Calculated properties

We ran GAM on ScSi2 (scandium silicide) (Cmcm) (at the lattice parameters of ScGe2) (remark: doubtful: it relaxed to a cell whose proportions differ from the given one's by over 8%) and found that its density of states within about 0.2 eV of the Fermi level is 0.415 states/eV per atom.
When Ag3TaS3Te (R3m) is calculated with MACE-MPA-0 (machine-learned potential), the elastic constant C44 is 10.48 GPa, the Poisson's ratio (Hill average) is 0.283, the longitudinal speed of sound in a polycrystal is 2.544 km/s, the transverse speed of sound in a polycrystal is 1.400 km/s and the elastic Debye temperature is 148.6 K.
We ran r2SCAN on Li2ZnTi3O8 (lithium zinc titanium oxide) (P213) ((001) biaxial strain, ε = +0.8%) and found that its density is 3.977 g/cm³, its mean distance to the nearest neighbour is 1.920 Å, its shortest distance from Ti to its first shell of neighbours is 1.858 Å, its longest distance from Ti to its first shell of neighbours is 2.082 Å and its strain normal to the (001) plane is -0.834 %. Measurements on unstrained Li2ZnTi3O8 (ordered spinel, P4332) find a density of 3.97 g/cm³ (X-ray density).
We ran HSE06 on ScRhSn intermetallic (Pnma) and found that its formation energy is -0.99 eV/atom.
When Pt2NiSi (platinum nickel silicide) (Fmmm) (at the lattice parameters of Pt2NiGe) is calculated with r2SCAN (remark: doubtful: the average over energy may be far from the value at the Fermi level itself, and can even change the other way), the density of states within about 0.4 eV of the Fermi level is 0.527 states/eV per atom.
When Zn5Ir6Al intermetallic (Immm) is calculated with r2SCAN, the density of states within about 0.4 eV of the Fermi level is 0.658 states/eV per atom, the shear modulus (Hill average) is 103.7 GPa, the Young's modulus (Hill average) is 271.1 GPa, the Poisson's ratio (Hill average) is 0.307, the longitudinal speed of sound in a polycrystal is 4.912 km/s and the transverse speed of sound in a polycrystal is 2.591 km/s.
We ran PBEsol on Zr3Si2GeN8 (Cm) (at p = 10 GPa) and found that its mean electron effective mass is 0.31 m_e.
When FeAl intermetallic (R-3m) is calculated with v2-sregTM (remark: not the ground state), the density of states within about 0.2 eV of the Fermi level is 0.501 states/eV per atom, the mean Fermi velocity is 4.941 10⁵ m/s, the spin polarisation near the Fermi level is -36.15 % and the largest spin moment on one atom is 2.179 μB. In experiments on FeAl (Pm-3m), the ordered moment is 0 μB (for Fe).
When 1T-SiTe2 (P-3m1) (-1.2% uniaxial strain along [1-100]) is calculated with r²SCAN+D3(BJ), the lattice constant a is 3.752 Å, the lattice constant c is 6.745 Å, the density is 5.665 g/cm³, the mean distance to the nearest neighbour is 2.699 Å, the shortest distance from Si to its first shell of neighbours is 2.699 Å and the longest distance from Si to its first shell of neighbours is 2.710 Å. Experiment gives unstrained SiTe2 (phase not stated) a density of 4.39 g/cm³.
When LuNiP2 (lutetium nickel phosphide) (P4/nmm) is calculated with PBEsol, the lowest optical phonon at the zone centre (negative if imaginary) is 45.47 cm⁻¹.
When Pb4MgS2Se3 (R-3m) is calculated with LDA, the computed smallest direct gap is 0.343 eV.
We ran PBEsol on BiTl2FeO6 (bismuth thallium iron oxide) (P1) (parallel spin configuration) and found that its net magnetic moment is 0.50 μB/atom.
We ran SevenNet-0 (machine-learned potential) on FeIr4Ni2Pd intermetallic (Pm) and found that its bulk modulus is 266 GPa.
We ran LDA on TiMnIrSn intermetallic (F-43m) and found that its volume is 14.2 Å³/atom.
When Fr4CaP2 (francium calcium phosphide) (R-3m) is calculated with r2SCAN, the elastic constant C33 is 26.23 GPa, the elastic constant C44 is 2.87 GPa, the Poisson's ratio (Hill average) is 0.356, the longitudinal speed of sound in a polycrystal is 1.916 km/s, the transverse speed of sound in a polycrystal is 0.905 km/s and the elastic Debye temperature is 80.48 K.
When TiW2Al6 intermetallic (C222) (at p = 6 GPa) is calculated with PBEsol+DMFT, the computed band gap is 0.00 eV.
When Al2GeS (I-42d) is calculated with PBEsol, the elastic constant C13 is 50.44 GPa, the elastic constant C33 is 99.81 GPa, the elastic constant C44 is 42.05 GPa, the median energy of the optical transitions is 3.594 eV, the Poisson's ratio (Hill average) is 0.290 and the longitudinal speed of sound in a polycrystal is 6.029 km/s.
We ran SevenNet-0 (machine-learned potential) on Ca2Sc3GaB4O14 (R3) (remark: without LO-TO splitting) and found that its highest zone-center phonon frequency is 1216 cm-1.
When FeAu4PdSb (P4/mmm) is calculated with MACE-MPA-0 (machine-learned potential) (remark: not the ground state), the formation energy is 0.04 eV/atom.
We ran MACE-MPA-0 (machine-learned potential) on AgAlGeO4 (I-4) (I-4-ordered, unlike-pair fraction 33%) and found that its shear modulus (Hill average) is 21.60 GPa, its Young's modulus (Hill average) is 57.22 GPa, its elastic constant C11 is 87.84 GPa, its elastic constant C12 is 31.52 GPa, its elastic constant C13 is 44.53 GPa and its elastic constant C33 is 72.28 GPa.
When C14H12N2O4 (P-1) ((001) biaxial strain, ε = -0.8%) is calculated with r²SCAN+rVV10, the computed smallest direct gap is 3.152 eV.
We ran HSE06 on PbBi2HfO6 (lead bismuth hafnium oxide) (R3) and found that its formation energy is -1.82 eV/atom.
We ran r2SCAN on Cu4AgGa intermetallic (Cmmm) and found that its density of states within about 0.2 eV of the Fermi level is 0.285 states/eV per atom.
We ran HSE06 on AgNi2VS4 (P-42m) (remark: doubtful: it includes the strain energy of another functional's geometry) and found that its formation energy is -0.72 eV/atom.